DFT results

[r2SCAN+rVV10] Ta8V8Fe5Co3 [P422, #89]: volume per atom = 13.9 Å³/atom
[HSE06] Ca3PBrCl2 [P4/mmm, #123]: volume per atom = 27.4 Å³/atom
[r2SCAN] Mg4SnTeSe4 [Cm, #8]: volume per atom = 29.2 Å³/atom
[HSE06] Ca2MgCo2 [C2/m] (remark: doubtful): volume per atom = 24.2 Å³/atom
[PBEsol] CuSn4 [Ccce, #68]: volume per atom = 23.3 Å³/atom
[r2SCAN+D3(BJ)] ScInS3 [Cmc2_1, #36]: volume per atom = 23.2 Å³/atom
[PBEsol] BaSr2Fe2PbO9 [P-3m1, #164]: volume per atom = 12.5 Å³/atom
[PET-OMAD-S (machine-learned potential)] Y3ZnGa3Ge2 [P-62m]: volume per atom = 19.5 Å³/atom
[r2SCAN] LiSrBi [P4/nmm]: volume per atom = 29.4 Å³/atom
[HSE06] K2TeI3Br [Fmm2, #42]: volume per atom = 44.2 Å³/atom
[r2SCAN] Hf5Ru6Sn [Immm, #71]: volume per atom = 16.8 Å³/atom
[HSEsol] SrCuSb [P6_3/mmc, #194]: volume per atom = 25.4 Å³/atom
[PBEsol] Cu4ScInAl2Se8 [Amm2]: volume per atom = 22.5 Å³/atom
[PBEsol] AmP [Fm-3m]: volume per atom = 22.3 Å³/atom; vs experiment: volume = 23.29 Å³/atom (diffraction)
[PBEsol] scheelite scandium vanadate: volume per atom = 10.3 Å³/atom; vs experiment: ScVO4 (I41/amd): volume = 11.72 Å³/atom (diffraction)
[r2SCAN+D3(BJ)] Mg2Al2Te2Se3 [C2/m, #12]: volume per atom = 25.2 Å³/atom
[PBEsol] Hf2Mn3Ge [P6_3/mmc, #194]: volume per atom = 14.0 Å³/atom
[MACE-MPA-0 (machine-learned potential)] B3AlSb3As [Pmm2, #25]: volume per atom = 19.5 Å³/atom
[HSE06] Sr2Ag4TeS3 [Amm2, #38]: volume per atom = 23.2 Å³/atom
[AM05] TiNbCu [P4/nmm]: volume per atom = 15.1 Å³/atom
[vdW-DF] La2PbSnO6 [R3]: volume per atom = 17.6 Å³/atom
[HSE06] ordered In0.6Al0.4P [I-4m2, #119]: volume per atom = 23.4 Å³/atom
[r2SCAN+D3(BJ)] Ti2Se5S [Pm]: volume per atom = 21.0 Å³/atom
[PET-MAD-S 1.6 (machine-learned potential)] Nb3PS6 [P21/m]: volume per atom = 18.9 Å³/atom